We ran DFT-PBEsol on Pt2In (space group P63/mmc) and found that its atomic volume is 16.6 Å³ per atom.
When NbPtGa (space group P-62m, hexagonal) is calculated with DFT-r2SCAN, the atomic volume is 16.0 Å³ per atom.
When Ni3Ag6In2 (space group C2/m) is calculated with MACE-MPA-0 (machine-learned potential), the atomic volume is 16.5 Å³ per atom.
When Cr4AuGeC2 (space group P-6m2) is calculated with DFT-HSE06, the atomic volume is 11.1 Å³ per atom.
When Ba2CdS3 (space group Pnma, orthorhombic) is calculated with PET-OMat-S (machine-learned potential), the atomic volume is 29.3 Å³ per atom. In the lab, it shows a volume of 27.77 Å³/atom (diffraction).
When Co2CuAl4 (space group C2/m, monoclinic) is calculated with PET-OMat-S (machine-learned potential), the atomic volume is 13.6 Å³ per atom.
We ran PBEsol+U on KLaTi2O6 (space group Amm2, orthorhombic) (input geometry with Cm symmetry) and found that its atomic volume is 12.1 Å³ per atom.
We ran PET-MAD-S 1.6+D3(BJ) (machine-learned potential) on Cs2Ag2ZrSe4 (space group C2, monoclinic) and found that its atomic volume is 31.1 Å³ per atom.
We ran DFT-HSE06 on ScCu3P2 (space group P-3m1, trigonal) and found that its atomic volume is 14.1 Å³ per atom.
When Pb3Mg5S8 (space group P3m1, trigonal) is calculated with PET-OMat-S (machine-learned potential), the atomic volume is 27.3 Å³ per atom.
We ran DFT-r2SCAN on ullmannite-type IrBiSe and found that its atomic volume is 21.3 Å³ per atom.
We ran r2SCAN+D3(BJ) on AlAsSe (space group P21/m, monoclinic) and found that its atomic volume is 26.4 Å³ per atom.
We ran PET-OMAD-S (machine-learned potential) on Ti2BiSb3 (space group Fmm2, orthorhombic) ((001) plane strained biaxially by +1%) and found that its atomic volume is 22.0 Å³ per atom.
We ran DFT-r2SCAN on CsReF6 (space group R-3m, rhombohedral) and found that its atomic volume is 18.4 Å³ per atom. Experimentally, CsReF6 (R-3) has a volume of 18.11 Å³/atom (diffraction).
We ran DFT-PBEsol on Fe2Co (space group I4/mmm) and found that its atomic volume is 11.0 Å³ per atom.
We ran DFT-r2SCAN on SnC9Si2 (space group P-4m2, tetragonal) (uniaxial strain ε = +2.4% along [110]) and found that its atomic volume is 8.8 Å³ per atom.